First-principles data

PET-OMat-S (machine-learned potential) predicts that Ga3BP3Sb in P3m1 has a c44 of 30.65 GPa, a Poisson's ratio νH in the Hill approximation of 0.293, a Vickers hardness HV from an empirical formula of 5.336 GPa, an isotropic aggregate VP of 5.202 km s⁻¹, an aggregate shear-wave velocity VS of 2.812 km s⁻¹ and a θD from elastic constants of 343.2 K.
DFT (PBE) predicts that Cd5Hg3S7Se in R3m (+1.5% uniaxial strain along [0001]) has a lattice parameter a of 4.218 angstrom, a unit-cell edge length c of 84.30 angstrom, a calculated density of 5.627 g/cm3, an average nearest-neighbor distance ⟨dNN⟩ of 2.593 angstrom, a minimum first-shell coordination distance d_min of S of 2.583 angstrom and a distance from S to its farthest first-shell neighbor of 2.610 angstrom.
DFT (PBEsol) predicts that InGaSb2 in Cm (-1.2% biaxial strain in the (100) plane) has a lattice parameter a of 23.28 angstrom, a b of 4.411 angstrom, a unit-cell edge length c of 7.656 angstrom, a calculated density of 5.739 g/cm3, an average nearest-neighbor distance ⟨dNN⟩ of 2.678 angstrom and a minimum first-shell coordination distance d_min of In of 2.773 angstrom.
DFT (PBE) predicts that Bi2FeAlO6 in R3 (+1.5% biaxial strain in the (0001) plane) has a lattice parameter a of 5.622 angstrom, a unit-cell edge length c of 13.75 angstrom, a calculated density of 7.895 g/cm3, an average nearest-neighbor distance ⟨dNN⟩ of 2.011 angstrom, a minimum first-shell coordination distance d_min of O of 1.907 angstrom and a distance from O to its farthest first-shell neighbor of 2.032 angstrom.
DFT (PBEsol) predicts that BaCuSeF in P4/nmm (remark: without LO-TO splitting) has a maximum zone-center phonon frequency (no LO-TO splitting) of 272 cm^-1.
r2SCAN meta-GGA gives Zr3Al in Pm-3n (on the lattice of Nb3Al) (remark: doubtful) an electronic DOS in a window of about ±0.2 eV centered on the Fermi energy of 0.981 states/eV per atom.
PET-OMat-S (machine-learned potential) predicts that TiTa3Nb2C3 in Cm (+2% biaxial strain in the (001) plane, other dimensions held) has an elastic strain energy of 17.45 meV atom⁻¹ and an average in-plane normal stress (+ tensile, − compressive) of 9.513 GPa.
DFT (PBEsol) predicts that Ga2AlSb3 in C2/m (-1% biaxial strain in the (001) plane) has an electronic DOS in a window of about ±0.2 eV centered on the Fermi energy of 0.352 states/eV per atom, an elastic strain energy of 2.093 meV atom⁻¹ and an average in-plane normal stress (+ tensile, − compressive) of -1.423 GPa.
In the lab, KCdSb (P4/nmm) shows a = 4.778, c = 8.277 Å (tetragonal, powder XRD). DFT (PBEsol) gives KCdSb in P4/nmm a lattice parameter a of 4.788 angstrom, a unit-cell edge length c of 8.159 angstrom, a calculated density of 4.853 g/cm3, an average nearest-neighbor distance ⟨dNN⟩ of 3.147 angstrom, a minimum first-shell coordination distance d_min of Sb of 2.949 angstrom and a distance from Sb to its farthest first-shell neighbor of 2.949 angstrom.
As measured, Bi (R-3m) at ambient pressure has a volume of 35.38 Å³/atom (diffraction). PET-OMat-S (machine-learned potential) gives Bi in P4/nmm (at 4.5 GPa) a V/N of 31.1 Å3/atom.
SCAN gives Sc2GaN3 in Immm a calculated minimum vertical band gap of 2.140 eV.
Experimentally, unstrained Na2S (Fm-3m) has a volume of 23.39 Å³/atom (diffraction). PBE+D3(BJ) gives antifluorite disodium sulfide (-0.5% biaxial strain in the (001) plane) a V/N of 22.1 Å3/atom.
revPBE predicts that ZrMoO5 in Pm has a calculated minimum vertical band gap of 1.286 eV.
DFT (PBEsol) gives AuAlTe2 in P3m1 (-3.6% biaxial strain in the (0001) plane) a lattice parameter a of 4.268 angstrom, a unit-cell edge length c of 7.348 angstrom, a calculated density of 6.863 g/cm3, an average nearest-neighbor distance ⟨dNN⟩ of 2.612 angstrom, a minimum first-shell coordination distance d_min of Al of 2.555 angstrom and a distance from Al to its farthest first-shell neighbor of 2.716 angstrom.
WC gives ZrSi2O6 in C2 an electron band mass of 0.62 m_0.
HSE06@PBE gives WN2 in P63/mmc a calculated minimum vertical band gap of 2.316 eV.
DFT (PBEsol) gives CdZnSi2O6 in R3 (+4.5% biaxial strain in the (0001) plane, other dimensions held) a calculated band-gap energy of 2.40 eV.
When Si3N4 (amorphous) is measured, the electron mass is 0.5 m_e (film, approximate value). DFT (PBE) gives β-Si3N4 in P63/m an electron band mass of 0.50 m_0.
DFT (PBE) gives IrPt3Ge2Si2 in Pm (+1% biaxial strain in the (001) plane) a calculated band-gap energy of 0.00 eV.
DFT (PBE) gives La2ScAlO6 in P4/mmm (at 4 GPa) a volume change of -2.173 %.
PET-MAD-S 1.6 (machine-learned potential) gives TaVS5 in Pm a V/N of 20.9 Å3/atom.
DFT (PBEsol) gives NiCo2Se4 in Fd-3m (-3% biaxial strain in the (001) plane) a calculated band-gap energy of 0.00 eV.
DFT (PBEsol) gives In2AlN2Sb in Imm2 (remark: without LO-TO splitting) a maximum zone-center phonon frequency (no LO-TO splitting) of 671 cm^-1.
Measurements on Mo (Im-3m) find a C44 of 108.9 GPa (bcc, 298 K), a Poisson's ratio of 0.32 (isotropic), a longitudinal speed of sound of 6.29 km/s (293 K), a transverse speed of sound of 3.48 km/s and a Debye temperature of 460 K (calorimetric, natural isotopic composition). optB88-vdW predicts that body-centered cubic molybdenum has a c44 of 97.08 GPa, a Poisson's ratio νH in the Hill approximation of 0.309, an isotropic aggregate VP of 6.423 km s⁻¹, an aggregate shear-wave velocity VS of 3.379 km s⁻¹ and a θD from elastic constants of 448.1 K.
r2SCAN meta-GGA gives Ti6GaBSb in P-6 (at 16 GPa) a V/N of 14.5 Å3/atom.
RPBE+D3 gives zinc-blende gallium(III) antimonide in F-43m (+1% biaxial strain in the (001) plane) a V/N of 29.9 Å3/atom.
DFT-LDA gives AsRuO3 in R3m (-1.6% biaxial strain in the (0001) plane) a V/N of 12.4 Å3/atom.
DFT (PBEsol) predicts that VMn2Al in P42/mmc (remark: doubtful) has a calculated band-gap energy of 0.00 eV.
DFT (PBE) predicts that CdMnS2 in C2/m (+3% biaxial strain in the (001) plane, other dimensions held) has a net spin moment of 0.00 μB per atom.
PW91 gives BaCu2O2 in I41/amd (-3% biaxial strain in the (100) plane) an electron band mass of 0.34 m_0.
DFT (PBEsol) predicts that CdZn3S2Se2 in Cmm2 (+0.8% biaxial strain in the (100) plane) has a hole conductivity effective mass (directional harmonic mean) of 0.269 m_0, an elastic strain energy of 0.892 meV atom⁻¹ and an average in-plane normal stress (+ tensile, − compressive) of 0.943 GPa.
DFT (PBEsol) gives Ti2Pt2GeSi in Pmn21 a V/N of 14.9 Å3/atom.